1. K2NiF4-type Sr2CoO4: r²SCAN+U, harmonic minimum Γ-point optical phonon frequency using r2SCAN with a Hubbard U correction (imaginary modes negative) 124 cm-1, r2SCAN+U wavenumber of the highest optical mode at Γ excluding the non-analytical term 541 cm-1, lowest phonon frequency at cell-doubling wave vectors (r2SCAN+U, negative if imaginary) -266 cm-1, frequency of the most unstable phonon mode from r²SCAN+U (negative, or 0 if all modes are stable) -266 cm-1, highest r2SCAN+U phonon frequency 584 cm-1
2. Ba2FeO4 (space group #139): r²SCAN+U, harmonic minimum Γ-point optical phonon frequency using r2SCAN with a Hubbard U correction (imaginary modes negative) 100 cm-1, r2SCAN+U wavenumber of the highest optical mode at Γ excluding the non-analytical term 464 cm-1, lowest phonon frequency at cell-doubling wave vectors (r2SCAN+U, negative if imaginary) -445 cm-1, frequency of the most unstable phonon mode from r²SCAN+U (negative, or 0 if all modes are stable) -445 cm-1, highest r2SCAN+U phonon frequency 543 cm-1
3. RbCoO2 (space group I-42d): harmonic phonons (r²SCAN+U, with PBEsol+U's Born charges) minimum Γ-point optical phonon frequency using r2SCAN with a Hubbard U correction (imaginary modes negative) 84 cm-1, r2SCAN+U wavenumber of the highest optical mode at Γ excluding the non-analytical term 729 cm-1, lowest phonon frequency at cell-doubling wave vectors (r2SCAN+U, negative if imaginary) 36 cm-1, highest r2SCAN+U phonon frequency 738 cm-1, average vibrational frequency from r2SCAN with a Hubbard U correction 258 cm-1, ω_upper/ω_lower of the lowest-lying phonon gap (r2SCAN+U, 1 if none) 1.09
4. cubic perovskite SrFeO3 (space group Pm-3m): r²SCAN+U, harmonic minimum Γ-point optical phonon frequency using r2SCAN with a Hubbard U correction (imaginary modes negative) 164 cm-1, r2SCAN+U wavenumber of the highest optical mode at Γ excluding the non-analytical term 542 cm-1, lowest phonon frequency at cell-doubling wave vectors (r2SCAN+U, negative if imaginary) 78 cm-1, frequency of the most unstable phonon mode from r²SCAN+U (negative, or 0 if all modes are stable) 0 cm-1, highest r2SCAN+U phonon frequency 565 cm-1, average vibrational frequency from r2SCAN with a Hubbard U correction 286 cm-1 [expt.: highest zone-centre phonon 559 cm⁻¹ (cubic perovskite, 300 K, far-infrared ellipsometry)]